Calculated properties

ZrSiC2 in P3m1, As substituting for C (site 6 of 6), 1 in 18 | TPSS (remark: doubtful: the moment doesn't fit the electron count, so bands are partly filled on this k-mesh) | total spin magnetic moment of the cell: 0.622 μB | highest spin moment of any atom: 0.104 μB
Fe3Co2Ni in P4/mmm, neutral Fe-on-Ni antisite, 24-atom cell, from the pure elements | GGA-PBEsol | formation energy E_f: -0.23 eV
SiGeO₄ in No. 30 | r²SCAN | density: 5.425 g/cm3 | mean nearest-neighbor separation: 1.780 Å | lattice parameter a: 4.639 Å | lattice constant b: 4.196 Å | c-axis length: 5.181 Å | mean interatomic distance between germanium and its 6 nearest neighbouring atoms: 1.880 Å
Zr6CN5 in P-3m1, neutral N vacancy (site 1 of 3), 36-atom cell | r²SCAN | average outward movement of the atoms coordinating the defect site: 0.072 Å | largest atomic shift in the host crystal: 0.087 Å
K₂MgH₂F₂(001) surface in No. 139, slab thickness = 6.6 Å | HSE06@PBE | calculated smallest direct gap: 4.762 eV
YNbO4 in P2/c, (001) surface, 7.9 Å film | PBE0@PBE | calculated smallest direct gap: 6.439 eV; vs observed: bulk YNbO4 (C2/c): band gap 4.1 eV (powder, absorption edge and luminescence excitation)
CrBr3 in R-3, neutral Br interstitial, 32-atom cell | HSE06 | calculated largest gap near EF: 1.859 eV | calculated energy gap between occupied and unoccupied states: 1.859 eV | total spin magnetic moment of the cell: 23 μB | highest spin moment of any atom: 3.071 μB; vs observed: undoped CrBr3 (R-3): optical gap 1.48 eV (1.6 K, photoluminescence)
wurtzite beryllium selenide(112̄0) surface, slab thickness = 3.7 Å | HSE03 | EA: 2.46 eV
ScAl₅N₆ in No. 8, Si dopant on a N site (site 5 of 6), on 1 of 18 sublattice sites | GGA-PBEsol | lattice parameter a: 11.61 Å | lattice constant b: 3.210 Å | c-axis length: 7.675 Å | mean dopant–neighbour distance over the 4 closest atoms: 2.329 Å | per-atom volume change ΔV/V0: 4.635 %
zinc-blende SiGe in No. 216 | optB88-vdW | maximum zone-centre vibrational frequency of the computational cell: 395.4 cm^-1 | enthalpy of mixing ΔH_mix with respect to pure Fd3̄m germanium and Fd3̄m silicon: 48.16 meV atom⁻¹
Ba2ZrTiO6 in Pmm2, In substituting for Ti, 1 in 4 | GGA-PBEsol (remark: doubtful: the moment doesn't fit the electron count, so bands are partly filled on this k-mesh) | total spin magnetic moment of the cell: 0.734 μB | highest spin moment of any atom: 0.066 μB
HgZnSnSe₄ in No. 82 | PET-OMAD-S (machine-learned potential) | E_form: -0.38 eV per atom
BiTeI (bismuth telluroiodide) in No. 186, 2D slab, 1L | PBE0@PBE (remark: doubtful) | EA: 3.53 eV
Tl₃AsSe₃ (thallium arsenic selenide) in No. 160, (112̄0) surface plane, slab thickness = 14.7 Å | HSE06@PBE | calculated smallest direct gap: 1.334 eV; vs observed: bulk Tl3AsSe3 (R3m): band gap 1.3 eV
rutile rhodium dioxide, In dopant on a Rh site, on 1 of 8 sublattice sites | optB86b-vdW (remark: doubtful: it includes the strain energy of another functional's geometry) | substitutional energy: -0.46 eV
orthorhombic antimony triselenide in No. 62, 2D slab, 1L | HSE06@PBE | EA: 4.22 eV; vs observed: Sb2Se3 (Pnma): electron affinity 4.15 eV
WVSe4 in P-6m2, neutral V-on-W antisite, 24-atom cell | PBE+D3(BJ) | DOS within ~0.4 eV of EF: 0.416 states/eV per atom | spin polarization near the Fermi level: -13.97 % | total spin magnetic moment of the cell: 3.347 μB | highest spin moment of any atom: 0.852 μB
NbMo₃Se₈ in No. 187, Ta dopant on a Nb site, on 1 of 4 sublattice sites | GFN1-xTB (tight binding) | DOS within ~0.4 eV of EF: 0.262 states/eV per atom
Be₃ZnSTe₃ in No. 160 | GGA-PBE | hole effective mass mh* harmonically averaged over directions: 0.312 m_e | shear modulus (VRH average): 37.49 GPa | VRH-averaged elastic modulus E: 92.72 GPa | elastic stiffness c11: 113.4 GPa | elastic stiffness c12: 32.55 GPa | elastic stiffness c13: 28.86 GPa
Ga₆PN₅ in No. 8 | GGA-PBEsol (remark: doubtful) | εs: 13.5
GeSiN2O in P1, neutral Si-on-Ge antisite, 30-atom cell | mBJ | calculated largest gap near EF: 5.474 eV | calculated energy gap between occupied and unoccupied states: 5.474 eV
melonite (nickel ditelluride), neutral antisite Te on the Ni sublattice, 27-atom host supercell, Ni-rich regime | PET-OMat-S (machine-learned potential) | formation energy E_f: 2.54 eV
VNbO₄ in No. 44 | GGA-PBE | highest spin moment of any atom: 1.588 μB
YAgO₂ in No. 194, Cl dopant on an O site, on 1 of 16 sublattice sites | SevenNet-0 (machine-learned potential) | substitutional energy: 1.59 eV